Within PET-OMAD-S (machine-learned potential), orthorhombic tantalum niobium arsenide TaNbAs2 (Imm2, No. 44) (remark: without LO-TO splitting) is found to have a highest-frequency Γ mode without LO–TO splitting of 276 1/cm.
Within HSE06, Zr3Ga5 (Pmmm) (on the lattice of Ti3Ga5) is found to have a lowest optical-branch frequency at the BZ center (negative for an imaginary mode) of 117.4 1/cm.
monoclinic barium magnesium arsenide BaMg2As2 (C2/m, No. 12) was studied in r2SCAN, where its volume equals 27.0 Å3/atom.
Within GLLB-SC, Ba2ZrTiO6 (Fm-3m) is found to have a calculated band gap of 4.69 eV. When Ba2ZrTiO6 (alloy, Pm-3m) is measured, the band gap is 3.3 eV (diffuse reflectance).
Within MACE-MPA-0 (machine-learned potential), BaRhGa (P4/nmm) (remark: doubtful: it relaxed to a cell whose proportions differ from the given one's by over 8%) is found to have a formation enthalpy of -0.58 eV per atom.
Within r2SCAN, tetragonal intermetallic Mg5Y3 (I4/mmm, No. 139) is found to have an e-ph resistivity at 300 K (I ∥ ab) of 42.28 μΩ-cm, a ρph(300 K) along c of 35.37 μΩ-cm, an electron-phonon coupling parameter of 0.292 and an electron MFP at 300 K of 6.425 nm.
Cs2ZnGeTe4 (I-42m) was studied in vdW-DF-C09, where its volume equals 35.5 Å3/atom.
Within PBEsol, monoclinic Al2InNSb2 (Cm, No. 8) is found to have a volume of 22.2 Å3/atom.
Within HSE06, orthorhombic zinc diarsenide (Pna21, No. 33) (in the ZnP2 lattice) (remark: without LO-TO splitting) is found to have a highest-frequency Γ mode without LO–TO splitting of 349 1/cm.
Within PBEsol, K2BiOF5 (I4mm) (remark: without LO-TO splitting) is found to have a highest-frequency Γ mode without LO–TO splitting of 667 1/cm.
Within r2SCAN, monoclinic Si3GeO8 (P2, No. 3) is found to have a mean nearest-neighbour (NN) distance of germanium for a coordination number of 6 of 1.874 Å and a mean nearest-neighbour (NN) distance of silicon for a coordination number of 6 of 1.790 Å.
Within r2SCAN, monoclinic TaNO (C2/m, No. 12) ((001)-plane biaxial strain: -0.8%) is found to have a strain energy per atom of 2.688 meV atom⁻¹ and an avg. in-plane stress (+ = tension) of -4.031 GPa.